Formula  Space group  Case  Theory  Remark  Theoretical Eg [eV]  experiment
GeBi₂Se₂Te₂  -  sheet  HSE06 hybrid DFT  -  0.81  -
ordered GeS₀.₅Se₀.₅  Pmn2₁  biaxial ε∥ = -1.2%, (010) plane  TASK  -  0.97  unstrained GeS0.5Se0.5 (alloy, Pnma): band gap = 1.38 eV (polarised absorption and photoreflectance)
PbGa2O4  Cc  -  HSE06@PBE  -  4.73  -
Cd₄SiS₆  Cc  shear strain of +1.5% between the [010] and [001] directions  HSE06@PBE  -  2.52  unstrained Cd4SiS6 (monoclinic, Cc): band gap = 2.75 eV
TiRu2Al  P4/mmm  -  WC  -  0.00  -
NbMnCoAl  F-43m  -1.5% (001) biaxial strain, out-of-plane dimension fixed  PBEsol0  doubtful: the step to a band edge, which was taken from another method's bands, may not hold here  1.83  -
ScAuF₄  R-3m  at the lattice parameters of ScAgF₄  DFT (PBE)  -  0.57  -
CuSnO2  Imma  on the lattice of CdSnO2  PBE+D3(BJ)  -  0.00  -
TiPt₂NiSi₄  Pm  +0.75% [010] uniaxial strain  DFT (PBE)  -  0.00  -
In₂Ga₂AlN₅  C222₁  +1% strain along [010], no Poisson relaxation  AM05  -  0.71  -
C (carbon)  P4₃2₁2  -  GW (G0W0 from PBE)  -  6.25  C (phase not stated): band gap = 5.47 eV (300 K)
TiGe  P6₃/mmc  -  RPBE  -  0.00  -
AuGa2  Fm-3m  -  revPBE+D3(BJ)  -  0.00  band gap = 0 eV (CaF2 type, a metal, no gap)
AgAuRe₂O₈  I-4  -  DFT (PBE)  -  1.18  -
ScGa₂AlN₄  P-42m  -  revTPSS  -  2.35  -
GeSi3  Pmn21  +3% biaxial strain in the (010) plane, other dimensions held  r2SCAN meta-GGA  -  0.65  -
Ti5Ga4  P63/mcm  +3% uniaxial strain along [0001]  optB88-vdW  -  0.00  -
β-lithium beryllium silicate  -  +2.25% [010] uniaxial strain  HSE06@PBE  -  7.79  -
Pb₂ZrSnO₆  P4mm  -  HSE06 hybrid DFT  -  3.49  -
BiSbAs₂O₈  Pm  -  r2SCAN meta-GGA  -  3.56  -
ordered In₀.₅Ga₀.₅As  P3m1  at the lattice parameters of InGaSb₂  PW91  -  0.00  In0.5Ga0.5As (alloy, F-43m): band gap = 0.72 eV (polycrystal, 300 K, direct, n = 5e16 to 2.5e18 cm-3, photoconductivity)
AlInB₂Sb₄  P-4m2  -  r2SCAN meta-GGA  -  0.00  -
MoS₂ (molybdenum(IV) sulfide)  -  sheet  revPBE  -  1.53  -
rocksalt strontium monotelluride  Fm-3m  -1% [111] uniaxial strain  GW (G0W0 from PBE)  -  2.85  unstrained SrTe (Fm-3m): smallest direct gap = 3.6 eV (optical spectroscopy)